Calculated properties

* HfGeTi2O8 (P422), at 20 GPa: mBJ theoretical energy gap 2.24 eV
* trigonal Te: PBEsol+D3 theoretical energy gap 0.00 eV; vs lab value: band gap = 0.33 eV (0 K)
* ordered WS1.5Se0.5, atomically thin sheet, +4% uniaxial strain along a shortest lattice vector: hybrid DFT (HSE06) theoretical energy gap 1.97 eV
* CaNi2As2 (I4/mmm), on the lattice of EuNi2As2: SCAN theoretical energy gap 0.00 eV; vs lab value: unstrained CaNi2As2 (I4/mmm): band gap = 0 eV (a metal, no gap)
* ordered BaZr0.5Ti0.5O3 (Fm-3m), -0.8% biaxial strain in the (110) plane: hybrid DFT (HSE06) theoretical energy gap 3.90 eV; vs lab value: unstrained BaZr0.5Ti0.5O3 (alloy, Pm-3m): band gap = 3.3 eV (diffuse reflectance)
* LiMnAs (P4/nmm): DFT (r2SCAN) theoretical energy gap 0.77 eV
* La3Ti2N3O4 (I-4m2): PBEsol0 theoretical energy gap 2.88 eV
* Co2CuAl5 (Pm): DFT (PBEsol) theoretical energy gap 0.00 eV
* ordered W0.5Mo0.5Te2 (P-6m2): hybrid DFT (HSE06) theoretical energy gap 1.01 eV
* HfSSe, atomically thin sheet: HSEsol theoretical energy gap 1.20 eV
* ordered Ge0.5Sn0.5AlO3 (R3): DFT (PBEsol) theoretical energy gap 1.03 eV
* ordered Mg0.25Cd0.25Zn0.5O (Amm2), +1.6% uniaxial strain along [010]: HSE06@PBE theoretical energy gap 2.26 eV
* Cd2SSe (P-4m2), +3% biaxial strain in the (001) plane, other dimensions held: HSE06@PBE theoretical energy gap 1.48 eV
* MgAl3 (Cmmm), -1.5% biaxial strain in the (001) plane: DFT (PBE) theoretical energy gap 0.00 eV
* B1 CaS, at 1.5 GPa: GW (G0W0@LDA) theoretical energy gap 4.15 eV; vs lab value: CaS (Fm-3m) at ambient pressure: band gap = 4.4 eV
* BaPbSn2O6 (Pmm2): PBE0@PBE theoretical energy gap 3.32 eV
* cubic Ag2O, -1.5% biaxial strain in the (001) plane, other dimensions held: hybrid DFT (HSE06) theoretical energy gap 1.28 eV; vs lab value: unstrained Ag2O (Pn-3m): band gap = 1.2 eV (approximate value)
* WS2 (P6_3/mmc), +1.5% uniaxial strain along [1-100]: HSE06@PBE theoretical energy gap 1.33 eV; vs lab value: unstrained WS2 (2H, P63/mmc): band gap = 1.35 eV (bulk)
* Si6C5Ge (Cm), +0.8% uniaxial strain along [001]: DFT (LDA) theoretical energy gap 0.00 eV
* ordered W0.5Mo0.5S1.5Se0.5 (P3m1), +6.75% shear strain between [1-100] and [11-20]: PBEsol0 theoretical energy gap 1.94 eV
* AuAlTeSe (Pmm2): PBE0 theoretical energy gap 0.20 eV
* Bi2SSeTe (P2_1/m): hybrid DFT (HSE06) theoretical energy gap 0.59 eV
* TlIn2P3 (P3m1), +1.5% uniaxial strain along [1-100]: PBE+D3(BJ) theoretical energy gap 0.00 eV
* Ca2SnO4 (Pbam): PBE+D3 theoretical energy gap 2.59 eV; vs lab value: band gap = 5.05 eV
* Sn2GeSi (Pmm2): WC theoretical energy gap 0.00 eV
* Li2O (Pn-3m): GW (G0W0@PBE) theoretical energy gap 4.50 eV; vs lab value: Li2O (Fm-3m): band gap = 8.0 eV (single crystal)
* zircon-type ThGeO4, -1% uniaxial strain along [100]: hybrid DFT (HSE06) theoretical energy gap 5.77 eV
* ordered In0.25Al0.75N (Pm): PBE0@PBE theoretical energy gap 4.00 eV
* 2H-Si0.5Ge0.5: HSE06@PBE theoretical energy gap 0.97 eV; vs lab value: Si0.5Ge0.5 (alloy, amorphous): optical gap = 1.45 eV (film, hydrogenated a-Si,Ge:H, about 50 at.% Ge, glow discharge, Tauc plot)
* Pb3Hf2TiO9 (P4/mmm): r2SCANh theoretical energy gap 2.79 eV
* InAl3Sb4 (Pmm2), -1.5% biaxial strain in the (100) plane: PBE+D3(BJ) theoretical energy gap 0.80 eV
* BiInS2Te (Imm2), at 2 GPa: r2SCAN+D4 theoretical energy gap 0.85 eV